Computed values

| Compound | Symmetry | System | experiment | Method | Remark | Theoretical least direct gap [eV] |
|---|---|---|---|---|---|---|
| Ag3PO4 | P-43n | - | - | PBE | - | 0.28 |
| AgVO2(IO3)2 | Pccn | on the r2SCAN structure | - | r2SCANh | - | 2.31 |
| cesium tetrachloromercurate (Cs2HgCl4) | Pnma, #62 | - | - | BEEF-vdW | - | 2.98 |
| Cs2CdGe3S8 | P212121, #19 | at the r2SCAN+rVV10 geometry | band gap = 3.38 eV (orthorhombic) | HISS | - | 3.89 |
| orthorhombic zinc germanium nitride | Pna21, #33 | r2SCAN-optimized structure | band gap = 3.4 eV (photoluminescence) | r2SCANh | - | 3.06 |
| strontium magnesium tin selenide (SrMgSnSe4) | Fdd2, #43 | - | - | r2SCAN, corrected for spin-orbit coupling | - | 2.33 |
| hexaindium heptasulfide (In6S7) | P21/m, #11 | r2SCAN-optimized structure | band gap = 0.64 eV (single crystal, electrical conductivity and Hall coefficient against temperature) | PBE0 | - | 1.43 |
| indium aluminum phosphide (InAlP2) | I-42d, #122 | r2SCAN-optimized structure | Al0.5In0.5P (alloy, F-43m): smallest direct gap = 2.61 eV (film, 6e+17 carriers per cm³, p-type cladding layer in laser structure, photoreflectance) | evGW0 | - | 2.64 |
| strontium aluminate (SrAl2O4) | P21, #4 | - | band gap = 6.5 eV | B3LYP | - | 6.28 |
| KIn(TeO3)2 | Pnma, #62 | r2SCAN-optimized structure | - | B3LYP | - | 4.55 |
| olivine-type Mg2GeSe4 | - | r2SCAN-optimized structure | band gap = 2.02 eV (orthorhombic, single crystal) | r2SCAN0 | - | 3.46 |
| CsCl-type cesium auride | Pm-3m, #221 | r2SCAN-optimized structure | - | G₀W₀@r2SCAN, plus r2SCAN's shift by spin-orbit coupling | - | 2.69 |
| tetragonal bismuth chloride oxide | P4/nmm, #129 | - | smallest direct gap = 3.5 eV (298 K, optical absorption) | r2SCAN0 | - | 5.16 |
| Ba4B11O20F | Cmc21, #36 | r2SCAN-optimized structure | - | HSE06 | - | 6.69 |
| Ba2TbNbO6 | I4/m | - | - | r2SCAN0 | 4f levels left out | 5.77 |
| cesium sodium bismuth chloride (Cs2NaBiCl6) | Fm-3m, #225 | at the r2SCAN+rVV10 geometry | - | HISS | - | 5.30 |